RbCa(CO3)F (P-62m): theory against experiment

Volume: calculated: DFT-r2SCAN 15.35 Å³/atom | expt.: 15.51 Å³/atom (293 K, diffraction)